{"compound": "CdI2-type silicon disulfide", "space_group": "P3̄m1, No. 164", "measured": "SiS2 (I-42d): volume 21.34 Å³/atom (diffraction)", "method": "r2SCAN+rVV10", "atomic volume [A^3/atom]": 18.3}
{"compound": "Pd₃Zn", "space_group": "R3̄m, No. 166", "method": "r2SCAN-L", "atomic volume [A^3/atom]": 14.9}
{"compound": "Sr₂Hf₃S₈", "space_group": "C2/m, No. 12", "system": "at 4 GPa", "method": "GGA-PBEsol", "lowest Γ-point phonon frequency excluding acoustic modes (imaginary reported as negative) [cm-1]": 58.81, "⟨ε_∞⟩": 7.139, "direction-averaged n(0)": 2.672}
{"compound": "Sb₄O₇", "space_group": "P1̄, No. 2", "method": "r²SCAN", "atomic volume [A^3/atom]": 14.9}
{"compound": "CaZrGeO₅", "space_group": "C2/c, No. 15", "method": "HSE", "crystallographic density D_x [g/cm³]": 4.377, "avg. NN distance r_NN [Å]": 1.879, "lattice parameter along the a axis [Å]": 6.882, "b [Å]": 9.130, "lattice constant c [Å]": 7.478, "lattice angle β of the conventional cell [degrees]": 113.5}
{"compound": "NaLiSO₄ (lithium sodium sulfate)", "space_group": "I4̄, No. 82", "method": "r²SCAN", "E_form [eV/atom]": -1.99}
{"compound": "Sc₃InGa₂N₆", "space_group": "Pmmm, No. 47", "system": "in the Sc₃InAl₂N₆ lattice", "method": "N12", "calculated lowest direct bandgap [eV]": 0.816}
{"compound": "NaLiSrBr₄", "space_group": "Cm, No. 8", "method": "r²SCAN", "remark": "without LO-TO splitting", "highest phonon wavenumber at q = 0 (without LO–TO splitting) [cm-1]": 282}
{"compound": "Hf₂AlSiGe", "space_group": "Imm2, No. 44", "method": "GGA-PBEsol", "incompressibility [GPa]": 138}
{"compound": "Ba₃MgO", "space_group": "Pm3̄m, No. 221", "method": "r²SCAN", "E_form [eV/atom]": -1.14}
{"compound": "ScMoN3", "space_group": "Ama2", "system": "+1.5% biaxial strain in the (100) plane", "method": "HSE", "longest N bond length in the first coordination shell [Å]": 1.938, "out-of-plane strain normal to (100) [%]": -1.077}
{"compound": "Ba2GeTe4", "space_group": "P21/m", "method": "r²SCAN", "calculated band gap E_g [eV]": 0.86}